Calculated properties

LaPt3Ga2 intermetallic (#191) | r2SCAN with the RPA's correction | mean formation energy of a set of vacancies (RPA-corrected) 1.11 eV
orthorhombic perovskite LaInO3 | G₀W₀@r2SCAN (with r2SCAN's spin-orbit coupling added) | calculated minimum direct band gap (G0W0+SOC) 4.78 eV | lowest direct bandgap relative to the fundamental bandgap (one-shot GW with spin-orbit interaction) 0.00 eV
Cd3BeS4 (I-42m) | DD-r2SCANH with spin-orbit coupling | calculated Eg 3.21 eV
Pr(CN2)F (Cmcm) | r2SCAN+rVV10 | bulk modulus 117 GPa
AgRhS2 (silver rhodium sulfide) (#160) | HSE06 hybrid DFT | calculated Eg 1.61 eV
CrCoPt2 intermetallic (#123), (1 1 1) slab | RPBE | RPBE ΔE_ads(*C) 2.636 eV | ΔE_CH3* (RPBE) 0.80 eV | RPBE ΔΔE_ads (C − CH3) 1.84 eV
TaMnAl intermetallic (#63), (1 0 0) slab, slab: large | RPBE | RPBE ΔE_ads(*H) -0.73 eV | RPBE ΔE_ads(*S) -3.19 eV | RPBE adsorption energy difference E_ads(H) − E_ads(S) 2.46 eV
Na2PdS2 (sodium palladium sulfide) (#36) | r2SCAN+rVV10 | magnetic moment per atom 0.00 μB/atom
Ag3Au2Sn intermetallic (#70) | r2SCAN meta-GGA | bulk modulus 108 GPa
Mg2Ge3O8 (P4332) | HSE06 hybrid DFT | calculated minimum direct band gap 5.40 eV
HfZrCuSi4 (hafnium zirconium copper silicide) (#63), (1 7 1) slab | r2SCAN meta-GGA | work function 4.40 eV
Li3In2 (R-3m) | r2SCAN meta-GGA | calculated Eg 0.00 eV
Mn4C (Pm-3m), (100) surface | r2SCAN meta-GGA (remark: on the Mn side of (100), next to Mn) | dissociative adsorption barrier of gas-phase CH4 (r2SCAN) 0.909 eV | dissociative chemisorption energy of CH4 with fragments on neighbouring sites at the r²SCAN level -0.36 eV | r2SCAN saddle-point energy for CH4 dissociation 0.91 eV
Ta2V3Si3 (tantalum vanadium silicide) (#108), (1 1 1) slab | r2SCAN meta-GGA | specific surface energy 2.83 J m⁻²
SrPt5 (P6/mmm), (10-10) surface | r2SCAN meta-GGA | work function 3.24 eV
ZrHg3 intermetallic (#221) | DFT (PBEsol) | V/N 20.7 Å3/atom; vs lab value: volume = 20.79 Å³/atom (diffraction)